DFT results

BaMnFe4O8 (P-31m) by r2SCAN+U => cell volume per atom 13.0 Å^3/atom
BiPO4 (P21/m, monoclinic) by r²SCAN => cell volume per atom 13.6 Å^3/atom; vs observed: volume = 13.44 Å³/atom (diffraction)
GdAg2Ge2 (I4/mmm) by r²SCAN => cell volume per atom 19.8 Å^3/atom
Rb2Te3 (Pmmn, orthorhombic) by r²SCAN => cell volume per atom 40.8 Å^3/atom; vs observed: Rb2Te3 (Pnma): volume = 40.83 Å³/atom (diffraction)
cubic BAs (F-43m, cubic) by r²SCAN => cell volume per atom 13.7 Å^3/atom; vs observed: volume = 13.63 Å³/atom (diffraction)
CsGa7 (R-3m) by PBE => cell volume per atom 24.2 Å^3/atom; vs observed: volume = 22.97 Å³/atom (diffraction)
Li2BeF4 (Pnma, orthorhombic) by r2SCAN0 => cell volume per atom 8.8 Å^3/atom; vs observed: Li2BeF4 (R-3): volume = 10.82 Å³/atom (diffraction)
Hf2ICl5 (Amm2) by r2SCAN+rVV10 => cell volume per atom 28.6 Å^3/atom
Y2SnSe5 (Amm2) by r2SCAN+rVV10 => cell volume per atom 24.0 Å^3/atom
CsHSO4 (P21, monoclinic) by r²SCAN => cell volume per atom 16.4 Å^3/atom; vs observed: CsHSO4 (P21/c): volume = 16.31 Å³/atom (diffraction)
La2In2I (P63/mmc, hexagonal) by PBE => cell volume per atom 32.8 Å^3/atom
PtGeSe (Pca21, orthorhombic) by r²SCAN => cell volume per atom 18.6 Å^3/atom; vs observed: volume = 18.24 Å³/atom (diffraction)